First-principles data

GdCr4C4 in I4/m | vdW-DF2 (remark: doubtful: it includes the strain energy of another functional's geometry) | heat of formation -0.20 eV atom⁻¹
Ni2In-type SrF2 in P63/mmc, pressurized to 6 GPa | DFT-HSE06 | computed Eg^dir 8.635 eV | median of the energy distribution of optical transitions 17.13 eV
Ti5Si in Cmmm | r2SCAN+SOC | heat of formation -0.29 eV atom⁻¹
Nb6W5Ni in Immm | DFT-PBEsol | B0 239 GPa
TiRh in P4/mmm, -3% uniaxial deformation along [001] | DFT (LDA) (remark: doubtful) | strain energy 5.113 meV/atom
La2Ni3ZnSb4 in P-4m2, -1% uniaxial deformation along [110] | DFT-PBEsol | strain energy 0.633 meV/atom | applied uniaxial stress (σ > 0 for tension) -0.765 GPa
BeCd5S4Te2 in P3m1 | PBEsol+D3(BJ) | mean atomic volume 24.8 Å3/atom
Cd3ZnHg2O6 in C2/m, ordered C2/m structure with 33% unlike-atom pairs | DFT-r2SCAN | heat of formation -0.98 eV atom⁻¹
CoPtNi3Al3 in P4mm | DFT-HSE06 | elastic constant C33 221.9 GPa | elastic constant C44 134.1 GPa | νH 0.342 | longitudinal wave velocity of the polycrystalline aggregate 5.672 km s⁻¹ | vt (polycrystal) 2.780 km s⁻¹ | elastic Debye temperature θD 408.2 K
MgB4 in Pnma | DFT-HSE06 | electron effective mass 0.44 m_e
Cr2AgSe4 in Fd-3m, parallel spins | DFT-HSE06 | computed energy band gap 0.00 eV
La2YO2 in I4/mmm | DFT-HSE06 | elastic constant C44 13.39 GPa | νH 0.291 | longitudinal wave velocity of the polycrystalline aggregate 3.941 km s⁻¹ | vt (polycrystal) 2.140 km s⁻¹ | elastic Debye temperature θD 230.3 K
V2Ni3Pd3 in Fmmm | DFT-PBEsol | longitudinal wave velocity of the polycrystalline aggregate 5.976 km s⁻¹ | vt (polycrystal) 3.186 km s⁻¹ | elastic Debye temperature θD 455.6 K
Ti4N3 in I4/mmm | DFT-r2SCAN | electronic DOS in a window of about ±0.2 eV centered on the Fermi energy 0.530 states/eV per atom
C6H5ClN2 in P-1 | rVV10 | mean atomic volume 11.3 Å3/atom [expt.: volume = 12.61 Å³/atom (123 K, diffraction)]
LiNbO2 in P63/mmc, +3% uniaxial strain along [1-100] | DFT-PBEsol | harmonic average of the effective mass of holes over crystal directions 0.604 m_e | strain energy 9.738 meV/atom | applied uniaxial stress (σ > 0 for tension) 11.20 GPa
BaLuLiS2Te in Cmcm | DFT-r2SCAN | harmonic average of the effective mass of holes over crystal directions 0.471 m_e
Nb3SnTe6 in P6322 | DFT-r2SCAN | density 6.556 g/cm³ | mean distance to the closest neighbouring atom 2.834 Å | cell length a 6.512 Å | unit-cell parameter c 16.05 Å | average nearest-neighbor distance at the 3-coordinate Te site 2.809 Å
PuSn3 in Pm-3m | MACE-MPA-0 (machine-learned potential) (remark: not the ground state) | mean atomic volume 25.6 Å3/atom [expt.: volume = 24.81 Å³/atom (diffraction)]
γ-GaSe, +1.5% uniaxial deformation along [11-20] | HSE06+D3 | computed energy band gap 1.75 eV [expt.: unstrained GaSe (R3m): band gap = 2.0 eV]
Tl2MnSiTe4 in I-42m | GAM | mean atomic volume 36.2 Å3/atom
W2Mo in Cmcm | DFT-r2SCAN | maximum first-shell bond length around molybdenum 2.741 Å
Sr2Mn4Si3Ge in Amm2, at 4 GPa | DFT-PBEsol | total magnetic moment per atom 0.75 μB per atom
WMoS4 in P-6m2 | DFT (LDA) | heat of formation -1.08 eV atom⁻¹